Calculations on CoCu [P3m1] (at 2 GPa) with PBEsol yield a lattice constant a of 2.467 Å, a lattice constant c of 8.154 Å, a density of 9.466 g/cm³, a mean distance to the nearest neighbour of 2.422 Å and a shortest distance from Cu to another atom of 2.467 Å. With PBEsol, we obtain for Ni8AgIn3 [P-6m2] a lattice constant a of 4.250 Å, a lattice constant c of 10.16 Å, a density of 9.637 g/cm³ and a mean distance to the nearest neighbour of 2.473 Å. Calculations on Fe₂NiB [I-4] (-0.5% [001] uniaxial strain) with r2SCAN yield a lattice constant a of 8.552 Å, a lattice constant c of 4.212 Å, a density of 7.813 g/cm³, a mean distance to the nearest neighbour of 2.129 Å, a shortest distance from B to its first shell of neighbours of 2.111 Å and a longest distance from B to its first shell of neighbours of 2.234 Å. Calculations on PbCdSeTe [P3m1] with r2SCAN yield a lattice constant a of 4.395 Å, a lattice constant c of 8.744 Å, a density of 5.974 g/cm³ and a mean distance to the nearest neighbour of 2.825 Å. When unstrained CeCoSi (tetragonal CeFeSi-type, P4/nmm) is measured, a = 4.057, c = 6.987 Å (300 K, X-ray diffraction). With PBEsol, we obtain for CeCoSi [P4/nmm] (+1.5% uniaxial strain along [001]) a lattice constant a of 3.931 Å, a lattice constant c of 6.785 Å, a density of 7.194 g/cm³, a mean distance to the nearest neighbour of 2.521 Å, a shortest distance from Si to its first shell of neighbours of 2.304 Å and a longest distance from Si to its first shell of neighbours of 2.304 Å. With r2SCAN, we obtain for La2Ni2O5 [C2/c] (at 2 GPa) a lattice constant a of 7.803 Å, a lattice constant b of 7.720 Å, a lattice constant c of 7.447 Å, a density of 7.053 g/cm³, a mean distance to the nearest neighbour of 1.988 Å and a shortest distance from La to its first shell of neighbours of 2.384 Å. As measured, unstrained MoGe2 (β, MoSi2 type, I4/mmm) has a density of 8.91 g/cm³ (X-ray). With r2SCAN, we obtain for molybdenum digermanide (MoGe₂) [P6₂22] (ε_biax = +0.75% in the (0001) plane) a lattice constant a of 4.842 Å, a lattice constant c of 6.734 Å, a density of 8.790 g/cm³, a mean distance to the nearest neighbour of 2.644 Å, a shortest distance from Mo to its first shell of neighbours of 2.644 Å and a longest distance from Mo to its first shell of neighbours of 2.796 Å. Calculations on BaFeIrO₆ [P312] (under 1.5 GPa) with PBEsol yield a lattice constant a of 5.095 Å, a lattice constant c of 5.484 Å, a density of 6.484 g/cm³, a mean distance to the nearest neighbour of 1.937 Å and a mean distance from the Ir site to its 6 nearest neighbours of 1.925 Å. Calculations on Rb₂CuMnCl₆ [P-3m1] with r2SCAN yield a lattice constant a of 7.018 Å, a lattice constant c of 5.992 Å, a density of 3.262 g/cm³ and a mean distance to the nearest neighbour of 2.671 Å. With PBEsol, we obtain for Mn2Ga2Si [P-3m1] (-1% biaxial strain in the (0001) plane) a lattice constant a of 3.957 Å, a lattice constant c of 4.998 Å, a density of 6.796 g/cm³, a mean distance to the nearest neighbour of 2.398 Å, a shortest distance from Si to its first shell of neighbours of 2.354 Å and a longest distance from Si to its first shell of neighbours of 2.354 Å. With r2SCAN, we obtain for Cu₃Al₅ [C2/m] (under 4 GPa) a lattice constant a of 11.23 Å, a lattice constant b of 2.738 Å, a lattice constant c of 8.683 Å, a density of 5.008 g/cm³, a mean distance to the nearest neighbour of 2.548 Å and a shortest distance from Cu to its first shell of neighbours of 2.545 Å. In experiments on PbZrO3 (Pbam), a = 5.884, b = 11.787, c = 8.231 Å (100 K, diffraction, on the paper's own axes) and the density is 8.3 g/cm³. With HSE06, we obtain for orthorhombic lead zirconium oxide a lattice constant a of 5.917 Å, a lattice constant b of 11.79 Å, a lattice constant c of 8.211 Å, a density of 8.031 g/cm³, a mean distance to the nearest neighbour of 2.139 Å and a shortest distance from Zr to its first shell of neighbours of 2.032 Å. Calculations on ZrTa₂Mo₂C₅ [C2/m] (ε_biax = +2% in the (100) plane) with r2SCAN yield a lattice constant a of 10.46 Å, a lattice constant b of 3.220 Å, a lattice constant c of 8.016 Å, a density of 10.04 g/cm³, a mean distance to the nearest neighbour of 2.158 Å and a shortest distance from Zr to its first shell of neighbours of 2.287 Å. Calculations on Ti₂NbCo₃ [Amm2] (under 10 GPa) with PBEsol yield a lattice constant a of 4.195 Å, a lattice constant b of 2.619 Å, a lattice constant c of 13.76 Å, a density of 8.030 g/cm³, a mean distance to the nearest neighbour of 2.453 Å and a shortest distance from Ti to its first shell of neighbours of 2.381 Å. With r2SCAN, we obtain for Ti₃Nb₄N₇ [R-3m] (under 6 GPa) a lattice constant a of 3.027 Å, a lattice constant c of 53.10 Å, a density of 7.249 g/cm³ and a mean distance to the nearest neighbour of 2.148 Å. Calculations on PbCdSTe [R3m] (-1.5% biaxial strain in the (0001) plane) with HSE06 yield a lattice constant a of 4.188 Å, a lattice constant c of 42.15 Å, a density of 7.460 g/cm³, a mean distance to the nearest neighbour of 2.927 Å, a shortest distance from Cd to its first shell of neighbours of 2.780 Å and a longest distance from Cd to its first shell of neighbours of 3.039 Å. With PBEsol, we obtain for Ni₅In [Cmmm] (ferromagnetic (100) planes stacked antiferromagnetically) a lattice constant a of 3.629 Å, a lattice constant b of 10.69 Å, a lattice constant c of 3.630 Å, a density of 9.628 g/cm³ and a mean distance to the nearest neighbour of 2.467 Å. Calculations on Ta₂Au₂C [R-3m] with r2SCAN yield a lattice constant a of 3.130 Å, a lattice constant c of 27.18 Å, a density of 16.59 g/cm³ and a mean distance to the nearest neighbour of 2.440 Å. With r²SCAN+rVV10, we obtain for Mo₂O₂ICl₇ [P1] a lattice constant a of 6.288 Å, a lattice constant b of 6.496 Å, a lattice constant c of 7.936 Å, a density of 3.432 g/cm³, a mean distance to the nearest neighbour of 2.130 Å and a shortest distance from O to its first shell of neighbours of 1.701 Å. As measured, C14H4F6N4 (P-1) has a = 4.693, b = 8.435, c = 8.485 Å (single crystal, 100 K, single-crystal X-ray diffraction, on the paper's own axes). With r²SCAN+D3(BJ), we obtain for C₁₄H₄F₆N₄ [P-1] (remark: doubtful: two programs disagree under rVV10) a lattice constant a of 4.618 Å. Calculations on Na₂CuSbS₄ [Amm2] (ε_biax = +3% in the (001) plane) with r2SCAN yield a lattice constant a of 4.382 Å, a lattice constant b of 8.011 Å, a lattice constant c of 11.58 Å, a density of 2.937 g/cm³, a mean distance to the nearest neighbour of 2.459 Å and a shortest distance from Cu to its first shell of neighbours of 2.322 Å. Calculations on Ba2ScBiN6 [P4/mmm] (+2.4% uniaxial strain along [110]) with r2SCAN yield a lattice constant a of 4.354 Å, a lattice constant c of 8.561 Å, a density of 6.274 g/cm³, a mean distance to the nearest neighbour of 2.326 Å, a shortest distance from Sc to its first shell of neighbours of 2.124 Å and a longest distance from Sc to its first shell of neighbours of 2.177 Å. Measurements on Ar (fcc, Fm-3m) at ambient pressure find a = 5.31 Å (4 K) and a density of 1.771 g/cm³ (0 K). With HSE06+D3, we obtain for fcc argon [Fm-3m] (under 4 GPa) a lattice constant a of 4.774 Å, a density of 2.438 g/cm³, a mean distance to the nearest neighbour of 3.376 Å, a shortest distance from Ar to its first shell of neighbours of 3.376 Å, a longest distance from Ar to its first shell of neighbours of 3.376 Å and a change in volume of -36.22 %. Calculations on Na₂Li₂IrO₄ [C2/m] with r2SCAN yield a lattice constant a of 10.46 Å, a lattice constant b of 3.194 Å, a lattice constant c of 7.622 Å, a density of 5.241 g/cm³, a mean distance to the nearest neighbour of 2.016 Å and a β of the conventional cell of 128.1 °. With r2SCAN, we obtain for TaV₂W₂Si₁₀ [I4/mmm] a lattice constant a of 3.188 Å, a lattice constant c of 39.30 Å, a density of 7.747 g/cm³ and a mean distance to the nearest neighbour of 2.552 Å. Calculations on Rh6CoNiAl8 [I4/mmm] with r2SCAN yield a lattice constant a of 4.185 Å, a lattice constant c of 23.39 Å, a density of 7.708 g/cm³, a mean distance to the nearest neighbour of 2.538 Å, a shortest distance from Ni to its first shell of neighbours of 2.491 Å and a longest distance from Ni to its first shell of neighbours of 2.491 Å. With r²SCAN+rVV10, we obtain for boron monoselenide (BSe) [Fmm2] a lattice constant a of 3.241 Å, a lattice constant b of 14.53 Å, a lattice constant c of 5.605 Å, a density of 4.518 g/cm³ and a mean distance to the nearest neighbour of 1.900 Å. With r2SCAN, we obtain for IrIn2 [Fddd] (-0.75% uniaxial strain along [100]) a lattice constant a of 5.319 Å, a lattice constant b of 9.925 Å, a lattice constant c of 18.11 Å, a density of 11.72 g/cm³, a mean distance to the nearest neighbour of 2.730 Å and a shortest distance from In to its first shell of neighbours of 2.704 Å. Calculations on ZrPdAuTl [F-43m] with r2SCAN yield a lattice constant a of 6.731 Å, a density of 13.05 g/cm³ and a mean distance to the nearest neighbour of 2.914 Å. With HSE06, we obtain for CaAg₂S₂ [P-3m1] (under 5 GPa) a lattice constant a of 4.112 Å, a lattice constant c of 6.661 Å, a density of 5.447 g/cm³, a mean distance to the nearest neighbour of 2.622 Å, a shortest distance from Ca to its first shell of neighbours of 2.804 Å and a longest distance from Ca to its first shell of neighbours of 2.804 Å. Experiment gives Cu4Si (phase not stated) a density of 7.53 g/cm³. With r2SCAN, we obtain for Cu₄Si [I4/m] a lattice constant a of 5.617 Å, a lattice constant c of 3.667 Å, a density of 8.104 g/cm³, a mean distance to the nearest neighbour of 2.469 Å, a shortest distance from Cu to its first shell of neighbours of 2.469 Å and a longest distance from Cu to its first shell of neighbours of 2.567 Å. With PBEsol, we obtain for Co₃Ni [P-6m2] (under 16 GPa) a lattice constant a of 2.405 Å, a lattice constant c of 7.791 Å, a density of 10.02 g/cm³, a mean distance to the nearest neighbour of 2.388 Å, a shortest distance from Co to its first shell of neighbours of 2.383 Å and a longest distance from Co to its first shell of neighbours of 2.405 Å.